Computed values

Formula	Symmetry	Functional	Result	experimental value
CuMnSb2Se5	Cmc2_1	r²SCAN+rVV10	enthalpy of formation -0.37 eV per atom	-
RbCuPdS5	P21/m	HSE06 hybrid DFT	theoretical band gap 2.01 eV	-
SrBiS2F	P4/nmm	HSE06 hybrid DFT	theoretical direct band gap 1.22 eV; theoretical band-gap energy (incl. SOC) 0.69 eV; theoretical direct gap E_g,dir with spin-orbit coupling included 0.69 eV	optical gap = 1.07 eV (at an unstated temperature, by optical absorption, on a powder)
HoPS4	I4_1/acd	r2SCAN meta-GGA	mean Ho Bader volume 15.7 Å^3; mean P Bader volume 9.8 Å^3; mean S Bader volume 27.6 Å^3	-
LuIrH3	Cmcm	r2SCAN meta-GGA	1s orbital population per H atom (occupied states) 1.1; occupied H 1s band center relative to the Fermi level -7.00 eV	-
CaAuGe	Pnma	r2SCAN meta-GGA	Im ε_inter at ħω = 0.5 eV 17; Im ε_inter at ħω = 0.75 eV 21; Im ε_inter at ħω = 1 eV 23; Im ε_inter at ħω = 1.25 eV 26; Im ε_inter at ħω = 1.5 eV 17; Im ε_inter at ħω = 2 eV 14	-
C4H6EuN3O7	P3_221	r²SCAN+rVV10	mean Eu Bader volume 14.8 Å^3; mean C Bader volume 6.7 Å^3; mean O Bader volume 15.9 Å^3; mean N Bader volume 12.2 Å^3; mean H Bader volume 2.0 Å^3	-
BaYb2Sb2	P-3m1	r²SCAN+rVV10	ρλ along the worst axis 250 ×10⁻¹⁶ Ω m²	-
Mo3RhB3	Cmcm	r2SCAN meta-GGA	theoretical band gap 0.00 eV	-
YMg8Ag4	I4/mmm	r2SCAN meta-GGA	mean Y Bader volume 20.9 Å^3; mean Mg Bader volume 10.5 Å^3; mean Ag Bader volume 40.7 Å^3	-
Li3Pu2ZrS6	C2/m	r2SCAN meta-GGA	minimum lithium–sulfur bond distance d_min 2.57 Å; minimum zirconium–sulfur bond distance d_min 2.60 Å; minimum plutonium–sulfur bond distance d_min 2.78 Å	-
C12H30N4O4	P-1	r²SCAN+rVV10	hole effective mass along a direction 7° from [101] 8.5 mₑ; m_h* (10° from b*) 20 mₑ	-
Ti3Ni12Sb	P4/mmm	r2SCAN meta-GGA	N(E_F) including spin-orbit coupling 0.39 per eV per atom	-
La3Pd4Ga4	Immm	r2SCAN meta-GGA	plasma energy 3.51 eV; rms band velocity at the Fermi level 4.42 ×10⁵ m/s; product of resistivity and mean free path 18.8 ×10⁻¹⁶ Ω m²; smallest principal plasma frequency 3.19 eV; largest intraband plasma frequency 3.91 eV; resistivity–mean free path product along the best axis 15.3 ×10⁻¹⁶ Ω m²	-
LiIn2CrF6	Fm-3m	r²SCAN with spin–orbit coupling	spin part of the magnetisation 0.25 T	-
NaSr4Sb3O12	P21/c	r2SCAN meta-GGA	bulk elastic modulus 124 GPa	-
La7Pd5In6Ge3	P-6	r2SCAN meta-GGA	theoretical band gap 0.00 eV	-
MgFe2(PO4)2(OH)2·8H2O	P-1	r²SCAN+U	enthalpy of formation -1.54 eV per atom	-
LaMgGa3	I-4m2	r2SCAN meta-GGA	real part of the dielectric function at 633 nm 2.9; imaginary part of the dielectric function at 633 nm 26	-
Ba13Ca2	P-1	r2SCAN meta-GGA	5p orbital population per Ba atom (occupied states) 6.0; occupied Ba 5p band center relative to the Fermi level -14.71 eV	-
Cu2AuF6	C2/c	r²SCAN+U	average volume per atom 14.3 Å^3/atom	-
PuCl6	R-3	HSE06 hybrid DFT	theoretical direct band gap 1.74 eV	-
FrBiO3	R-3	HSE06 hybrid DFT	theoretical direct band gap 2.38 eV; theoretical band-gap energy (incl. SOC) 2.30 eV; theoretical direct gap E_g,dir with spin-orbit coupling included 2.31 eV	-
TlPuCl5	C2/c	r²SCAN+rVV10	b-axis hole mass m_h,b 2.3 mₑ; hole effective mass along a direction 7° from [101] 2.6 mₑ; hole effective mass along a direction 4° from [10−1] 10 mₑ	-